## Ag3Cu3Al2 in Pmm2
AM05 results
DOS within ~0.2 eV of EF: 0.314 states/eV per atom

## layered LiCoO2 in R-3m, +1% biaxial strain in the (0001) plane
vdW-DF2 results
calculated minimum direct band gap: 1.033 eV

## GeSb2Se4 in R-3m
LDA results
DOS within ~0.2 eV of EF: 0.236 states/eV per atom

## Na2CuVF6 in P21/c
r²SCAN results
net magnetic moment μ: 0.20 μB per atom

## BaSrZr2O6 in P4/mmm, +3% biaxial strain in the (001) plane
r²SCAN results
volume per atom: 15.3 A^3/atom

## K2PtCl6-type rubidium hexachlorotitanate(IV)
MACE-MPA-0 (machine-learned potential) results
volume per atom: 30.2 A^3/atom
experimental value: volume 27.13 Å³/atom (diffraction)

## Ca2F3Cl in R3m, at 2 GPa
HSE06@PBE results
calculated minimum direct band gap: 7.513 eV

## Ag2NiSn in Pmn21, -1.6% biaxial strain in the (010) plane
PET-OMat-S (machine-learned potential) results
elastic strain energy: 1.668 meV per atom
average in-plane normal stress (+ tensile, − compressive): -0.889 GPa